Simulation summary

## Ga<sub>3</sub>PAs<sub>2</sub> in Imm2
GFN1-xTB (tight binding) results
remark: without LO-TO splitting
highest Γ-point phonon frequency: 308 1/cm

## HfZr<sub>6</sub>VN<sub>8</sub> in P2/m
PET-OMat-S (machine-learned potential) results
remark: without LO-TO splitting
highest Γ-point phonon frequency: 570 1/cm

## ZrTi<sub>2</sub>VO<sub>8</sub> in Cm
PET-OMat-S+D3(BJ) (machine-learned potential) results
remark: without LO-TO splitting
highest Γ-point phonon frequency: 848 1/cm

## GaVCGe in P3m1
PET-OMat-S (machine-learned potential) results
remark: without LO-TO splitting
highest Γ-point phonon frequency: 767 1/cm

## Pb<sub>2</sub>CuTlO<sub>5</sub> in P4/mmm
MACE-MPA-0 (machine-learned potential) results
remark: without LO-TO splitting
highest Γ-point phonon frequency: 588 1/cm

## cubic BaBiNaO6Ti in #216
PBE results
remark: without LO-TO splitting
highest Γ-point phonon frequency: 727 1/cm

## HfAl in P-6m2
MACE-MPA-0 (machine-learned potential) results
remark: without LO-TO splitting
highest Γ-point phonon frequency: 202 1/cm

## MoSi2-type TaNi<sub>2</sub>
PBE results
remark: without LO-TO splitting
highest Γ-point phonon frequency: 247 1/cm

## MoSi<sub>2</sub>C<sub>3</sub> in P3m1
PET-OMat-S (machine-learned potential) results
remark: without LO-TO splitting
highest Γ-point phonon frequency: 848 1/cm

## RbSr2AsI2 in P-6m2
PET-MAD-S 1.6 (machine-learned potential) results
remark: without LO-TO splitting
highest Γ-point phonon frequency: 168 1/cm

## Pb<sub>2</sub>Zn<sub>3</sub>S<sub>4</sub>Se in R3m
PET-OMAD-S (machine-learned potential) results
remark: without LO-TO splitting
highest Γ-point phonon frequency: 321 1/cm

## Ba2ZrTiO6 in Fm-3m, +1.5% uniaxial strain along [110], other dimensions held
rigid-ion Morse (force field) results
remark: without LO-TO splitting
highest Γ-point phonon frequency: 834 1/cm

## Hf<sub>2</sub>ZrVO<sub>8</sub> in Cmmm
PET-OMat-S (machine-learned potential) results
remark: without LO-TO splitting
highest Γ-point phonon frequency: 768 1/cm

## zinc blende TiC
PET-OMAD-S (machine-learned potential) results
remark: without LO-TO splitting
highest Γ-point phonon frequency: 570 1/cm

## GeSi<sub>3</sub>C<sub>3</sub>Sn in P3m1
GFN1-xTB (tight binding) results
remark: without LO-TO splitting
highest Γ-point phonon frequency: 792 1/cm

## Hg<sub>2</sub>Zn<sub>2</sub>SSe<sub>3</sub> in Pm
Stillinger-Weber (force field) results
remark: without LO-TO splitting
highest Γ-point phonon frequency: 405 1/cm

## CdB<sub>4</sub>Si in Pmmm
PET-MAD-S 1.6 (machine-learned potential) results
remark: without LO-TO splitting
highest Γ-point phonon frequency: 845 1/cm

## W<sub>2</sub>MoO<sub>9</sub> in Cmmm
MACE-MPA-0 (machine-learned potential) results
remark: without LO-TO splitting
highest Γ-point phonon frequency: 926 1/cm

## HfGeSi<sub>2</sub>O<sub>8</sub> in I-4
SevenNet-0 (machine-learned potential) results
remark: without LO-TO splitting
highest Γ-point phonon frequency: 890 1/cm

## B1 MgO, biaxially strained by +2.4% in the (001) plane
PBEsol+D3(BJ) results
remark: without LO-TO splitting
highest Γ-point phonon frequency: 462 1/cm
experimental value: unstrained MgO (rocksalt, Fm-3m): highest zone-centre phonon 401 cm⁻¹ (powder, IR absorption)

## ScTaO4 in I-4m2
PBE results
remark: without LO-TO splitting
highest Γ-point phonon frequency: 662 1/cm

## akimotoite (MgSiO<sub>3</sub>), +1% [0001] uniaxial strain
rigid-ion Morse (force field) results
remark: without LO-TO splitting
highest Γ-point phonon frequency: 910 1/cm
experimental value: unstrained MgSiO3 (R-3): highest zone-centre phonon 802 cm⁻¹ (powder, 293 K, Raman spectroscopy)

## InGaS<sub>3</sub> in R32
PBEsol results
remark: without LO-TO splitting
highest Γ-point phonon frequency: 348 1/cm

## TlGaPAs in Pmm2, biaxially strained by -1.5% in the (001) plane
PBEsol results
remark: without LO-TO splitting
highest Γ-point phonon frequency: 321 1/cm

## C15 HfZn2 in Fd-3m
PBEsol results
remark: without LO-TO splitting
highest Γ-point phonon frequency: 251 1/cm

## In<sub>3</sub>GaAs<sub>3</sub>Sb in Amm2
PBEsol results
remark: without LO-TO splitting
highest Γ-point phonon frequency: 215 1/cm

## WMoSe4 in P-6m2, +2.25% biaxial strain in the (0001) plane, other dimensions held
PBE+D3(BJ) results
remark: without LO-TO splitting
highest Γ-point phonon frequency: 342 1/cm

## YSc2Ga2N5 in R-3m
PET-MAD-S 1.6 (machine-learned potential) results
remark: without LO-TO splitting
highest Γ-point phonon frequency: 709 1/cm

## B<sub>3</sub>NP<sub>2</sub> in Imm2, biaxially strained by +3% in the (100) plane
PBEsol results
remark: without LO-TO splitting
highest Γ-point phonon frequency: 881 1/cm

## Ni2ZrTiO6 in R3
SevenNet-l3i5 (machine-learned potential) results
remark: without LO-TO splitting
highest Γ-point phonon frequency: 638 1/cm

## Pd3Pt5 in I4/mmm
EAM (force field) results
remark: without LO-TO splitting
highest Γ-point phonon frequency: 210 1/cm

## O3-NaCrO<sub>2</sub>, -2% [1-100] uniaxial strain
PBEsol results
remark: not the ground state; without LO-TO splitting
highest Γ-point phonon frequency: 557 1/cm